Calculated properties

formula & space group & system & method & remark & result & experimental value \\
\hline
Sb$_4$Se$_3$Te$_3$ & C2/m & - & PBEsol & - & formation energy -0.19 eV per atom & - \\
tolbachite (CuCl2) & C2/m & sheet, 4 layers & PBE+D3(BJ) & - & electron affinity 6.48 eV & - \\
A15 Cr$_3$Si & - & - & PBEsol & - & density of states within about 0.4 eV of the Fermi level 0.708 states/eV per atom & - \\
(100) HfZrO$_4$ surface & Pmmn & 7.1-Å-thick slab & SevenNet-l3i5 (machine-learned potential) & - & surface energy 0.89 J/m² & - \\
MnP-type PdGe & Pnma & - & PBEsol & - & lattice constant a 5.774 Å; lattice constant b 3.522 Å; lattice constant c 6.227 Å & a = 5.782, b = 3.481, c = 6.259 Å (diffraction, on the paper's own axes) \\
TiWNi4 & C2/m & (100) surface, 15.7 Å film & PBE & - & surface energy 2.47 J/m² & - \\
AlAs & - & (10-10) film, about 14 Å thick, with Sb for the outermost As & r²SCAN+rVV10 & - & calculated smallest direct gap 1.104 eV & - \\
NaLi$_2$PS$_4$ & I-4 & arsenic incorporated on the sulfur sublattice, 1 out of 16 & HSE06@PBE & doubtful & calculated widest gap near the Fermi level 1.295 eV & - \\
In4TeSe2S & Cm & sheet, 2 layers & HSE06@PBE & doubtful & electron affinity 4.07 eV & - \\
(111) diamond cubic Si surface & Fd-3m & 12.6 Å thick hydrogen-passivated film & PBE & - & ionization potential 4.79 eV & - \\
(100) NaYBi surface & I4/mmm & 4.5-Å-thick slab & MACE-MPA-0 (machine-learned potential) & - & surface energy 0.60 J/m² & - \\
Sc$_6$InAlN$_8$ & Pmmm & neutral vacant scandium site (site 1 of 3), pure-element reservoirs, 32-atom supercell & PBE & - & formation energy 8.48 eV & - \\
(110) CsKO surface & F-43m & 4.7-Å-thick slab & LDA & - & ionization potential 2.58 eV & - \\
(111) vacancy-ordered double perovskite Cs$_2$SnBr$_6$ surface & Fm-3m & 6.2-Å-thick slab & HSE06@PBE & - & electron affinity 4.18 eV & - \\
Cs$_2$AgInBr$_3$Cl$_3$ & Fmm2 & - & WC & doubtful: the gap is so narrow that the bands may be inverted & hole mass (harmonic mean over directions) 0.497 m_e & - \\
BaAl4 & I4/mmm & neutral Al interstitial, 25-atom cell & PBEsol & - & density of states within about 0.4 eV of the Fermi level 0.360 states/eV per atom & - \\